Calculated properties

When ZnTiB2O6 (C2/c) is calculated with r2SCAN meta-GGA, the average volume per atom is 8.8 Å3/atom.
When AgO (P21/c) is measured, the volume is 13.33 Å³/atom (diffraction). We ran r2SCAN meta-GGA on monoclinic AgO and found that its average volume per atom is 13.5 Å3/atom.
We ran r2SCAN meta-GGA on Ca<sub>13</sub>Ni<sub>2</sub>Zn<sub>3</sub> (Immm) (nonmagnetic calculation) and found that its average volume per atom is 32.0 Å3/atom.
We ran r²SCAN+U on Rb<sub>2</sub>SnF<sub>6</sub> (Fm-3m) and found that its average volume per atom is 18.5 Å3/atom.
Experiment gives BaNiF4 (Cmc21) a volume of 14.59 Å³/atom (296 K, diffraction). We ran r²SCAN+rVV10 on BaNiF4 (Cmc21) and found that its average volume per atom is 14.1 Å3/atom.
When NiHfS<sub>2</sub> (P2<sub>1</sub>/m) is calculated with r2SCAN meta-GGA, the average volume per atom is 16.9 Å3/atom.
We ran DFT (PBEsol) on Si7O2N7H3 (P1) and found that its average volume per atom is 12.9 Å3/atom.
Measurements on MnV2O6 (C2/m) find a volume of 11.39 Å³/atom (diffraction). When MnV<sub>2</sub>O<sub>6</sub> (I4/mmm) is calculated with r²SCAN+U, the average volume per atom is 28.5 Å3/atom.
We ran r2SCAN meta-GGA on Rb<sub>2</sub>LiWCl<sub>6</sub> (P-6m2) and found that its average volume per atom is 26.0 Å3/atom.
When FePdF5 (C2221) is calculated with r²SCAN+U, the average volume per atom is 12.8 Å3/atom.
We ran r²SCAN+rVV10 on Al(IO<sub>3</sub>)<sub>3</sub> (P6<sub>3</sub>) and found that its average volume per atom is 13.7 Å3/atom.
We ran r2SCAN meta-GGA on Cu<sub>2</sub>GaAlSe<sub>4</sub> (I-42m) and found that its average volume per atom is 21.7 Å3/atom.
We ran r2SCAN meta-GGA on Li<sub>4</sub>CrN<sub>3</sub> (C2/m) and found that its average volume per atom is 9.6 Å3/atom.
When PtCuBe<sub>2</sub> (Cmme) is calculated with r2SCAN meta-GGA, the average volume per atom is 10.7 Å3/atom.
We ran r2SCAN meta-GGA on PbSn(BO<sub>3</sub>)<sub>2</sub> (R-3c) and found that its average volume per atom is 12.1 Å3/atom.
When Li<sub>7</sub>Pt<sub>2</sub>As<sub>3</sub> (Imm2) is calculated with r2SCAN meta-GGA, the average volume per atom is 13.9 Å3/atom.
We ran r²SCAN+rVV10 on AcTh<sub>2</sub>PS<sub>4</sub> (P2<sub>1</sub>/c) and found that its average volume per atom is 24.3 Å3/atom.
When EuBi(BO<sub>3</sub>)<sub>2</sub> (R-3) is calculated with r²SCAN+rVV10, the average volume per atom is 12.7 Å3/atom.
We ran r²SCAN+U on PbCo<sub>2</sub>H<sub>3</sub>O<sub>2</sub>(PO<sub>4</sub>)<sub>2</sub> (P-1) and found that its average volume per atom is 10.1 Å3/atom.
We ran DFT (PBE) on V<sub>2</sub>CrBC<sub>2</sub> (Cmcm) and found that its average volume per atom is 8.8 Å3/atom.
We ran r2SCAN meta-GGA on Al<sub>3</sub>V(OH)<sub>12</sub> (P1) and found that its average volume per atom is 7.0 Å3/atom.
We ran r2SCAN meta-GGA on double perovskite Ca2MnReO6 (P21/c) and found that its average volume per atom is 11.7 Å3/atom.
When CrFe<sub>2</sub>GaGe<sub>2</sub> (Amm2) is calculated with r2SCAN meta-GGA, the average volume per atom is 15.1 Å3/atom.
When YNiO<sub>3</sub> (R-3) is calculated with r²SCAN+U+rVV10, the average volume per atom is 10.4 Å3/atom.
We ran r2SCAN meta-GGA on LaNi<sub>3</sub>Zn<sub>2</sub> (P6/mmm) and found that its average volume per atom is 15.2 Å3/atom.
In experiments on PbMnO(BO3) (Pnma), the volume is 12.30 Å³/atom (299 K, diffraction). We ran r²SCAN+U+rVV10 on PbMnO(BO<sub>3</sub>) (Pnma) and found that its average volume per atom is 12.2 Å3/atom.
When SrLu2ThO6 (P-3m1) is calculated with r2SCAN meta-GGA, the average volume per atom is 14.3 Å3/atom.
Experimentally, AlBO3 (R-3c) has a volume of 7.91 Å³/atom (diffraction). When calcite-type AlBO<sub>3</sub> (R-3c) is calculated with r2SCAN meta-GGA, the average volume per atom is 7.9 Å3/atom.
We ran r2SCAN meta-GGA on YCuTe2 (R3m) and found that its average volume per atom is 29.0 Å3/atom.
We ran r2SCAN meta-GGA on V<sub>2</sub>SiO<sub>4</sub> (Fd-3m) and found that its average volume per atom is 9.9 Å3/atom.
Measurements on TiAu (Pm-3m) find a volume of 17.23 Å³/atom (diffraction). We ran r2SCAN meta-GGA on B11 TiAu and found that its average volume per atom is 16.8 Å3/atom.
When Cu<sub>3</sub>Co<sub>2</sub>W<sub>2</sub>O<sub>11</sub> (P-1) is calculated with r²SCAN+U, the average volume per atom is 12.7 Å3/atom.